First-principles data

GGA-PBEsol run on B2NSb (P3m1) finished: average DOS within approximately ±0.2 eV of the Fermi level = 0.251 states/eV per atom, average Fermi velocity = 4.180 10⁵ m/s
r²SCAN run on CsCuCl2 (Cmcm) finished: heat of formation = -1.4 eV per atom
HSE run on rutile SnO2 (P42/mnm) finished: calculated Eg^dir = 2.375 eV; vs measured: band gap 3.6 eV (300 K, optical)
GGA-PBEsol run on orthorhombic BaCl2 finished: largest Ba–ligand distance in the first coordination shell = 3.531 Å
SevenNet-0 (machine-learned potential) run on NbVP2 (Imm2), -1.5% biaxial strain in the (001) plane finished: cell volume per atom = 15 A^3/atom
GFN1-xTB (tight binding) run on HfSi5N8 (R-3m) (remark: doubtful) finished: average electron effective mass = 2.84 m₀
rSCAN run on Li3Zn (I4/mmm) finished: calculated Eg = 0.0 eV
GGA-PBE run on ScAl2P3 (P-6m2) finished: cell volume per atom = 17 A^3/atom
EAM (force field) run on CoAl (P213), -0.5% uniaxial strain parallel to [001] finished: E_strain = 0.014 meV atom⁻¹, tension-positive uniaxial stress = -0.288 GPa
LAK run on W3TaS4Se4 (P3m1), +1.6% biaxial strain in the (0001) plane finished: calculated Eg = 0.0 eV
GGA-PBE run on PdNi (Fd-3m) finished: average DOS within approximately ±0.4 eV of the Fermi level = 1.455 states/eV per atom, spin polarization ratio near the Fermi energy = -63.80 %, maximum spin magnetic moment on a single atom = 0.815 μB
EAM (force field) run on NiAl (R-3m) finished: energy relative to the P213 phase = 104.2 meV atom⁻¹
r²SCAN run on Hf3Sn3N8 (P-6) finished: heat of formation = -0.7 eV per atom
GGA-PBE run on BaTiO2S (Pm) finished: cell volume per atom = 19 A^3/atom
PBE+D3(BJ) run on Au2Ga2SSe3 (P3m1) (remark: doubtful) finished: mean Au-site bond distance (CN = 4) = 2.557 Å
PET-OMat-S (machine-learned potential) run on GaB2As3 (Imm2), under biaxial strain of -0.5% in the (001) plane finished: E_strain = 0.474 meV atom⁻¹, mean in-plane stress (negative in compression) = -0.938 GPa
EAM (force field) run on CoPtPdAg (Pmmm) finished: cell volume per atom = 14 A^3/atom
rev-vdW-DF2 run on NbSnS4 (P-6m2) finished: cell volume per atom = 21 A^3/atom
LDA (VWN) run on ordered Mg0.5Zn0.5O (P3m1), under biaxial strain of -2.25% in the (0001) plane finished: calculated Eg = 1.8 eV; vs measured: Mg0.5Zn0.5O (alloy): band gap 4.5 eV (film)
PET-OMAD-S (machine-learned potential) run on LaCuOS (P4/nmm), (001)-plane biaxial strain: +2%, cell clamped out of plane finished: E_strain = 7.307 meV atom⁻¹, mean in-plane stress (negative in compression) = 3.397 GPa
BLYP run on SnSi2 (P3m1) finished: cell volume per atom = 27 A^3/atom
SCAN run on GaTe, isolated sheet finished: average electron effective mass = 0.27 m₀
GGA-PBEsol run on Ge2STe (Cm) finished: calculated Eg = 0.3 eV
GGA-PBE run on ordered NbAs0.5P0.5 (Imm2), under biaxial strain of -1% in the (001) plane finished: lattice parameter a = 3.352 Å, cell length b = 3.399 Å, length of lattice vector c = 11.72 Å, mass density = 7.259 g/cm3, mean NN distance = 2.557 Å, shortest Nb–X distance (X in the first shell) = 2.534 Å
SevenNet-0 (machine-learned potential) run on Mg3SSe2 (I-4m2) finished: lowest zone-centre optic mode frequency (negative when imaginary) = 72.94 cm-1
LDA run on ordered GaP0.5As0.5 (P3m1), 33% unlike-species pairs, P3m1 ordering finished: cell volume per atom = 21 A^3/atom
GGA-PBEsol run on fluorite-type CoSi2 (Fm-3m), uniaxial ε_[111] = +1%, ε⊥ = 0 (remark: without LO-TO splitting) finished: highest Γ-point phonon frequency = 340 cm-1
GW (G₀W₀@PBE) run on ordered Ge0.75Si0.25O2 (C2/m) finished: calculated Eg^dir = 4.707 eV
mBJ run on PbCdTe2 (P3m1), under 1.5 GPa pressure finished: average electron effective mass = 0.36 m₀
LDA run on CuSe (F-43m) finished: cell volume per atom = 19 A^3/atom; vs measured: CuSe (P63/mmc): volume 19.31 Å³/atom (diffraction)
HSE03 run on Sr2ZrTiO6 (I4/m) finished: calculated Eg^dir = 3.957 eV
GGA-PBE run on Pt2PdNiSi4 (Pm), under biaxial strain of -1.2% in the (100) plane finished: average DOS within approximately ±0.2 eV of the Fermi level = 0.294 states/eV per atom, E_strain = 3.833 meV atom⁻¹, mean in-plane stress (negative in compression) = -3.303 GPa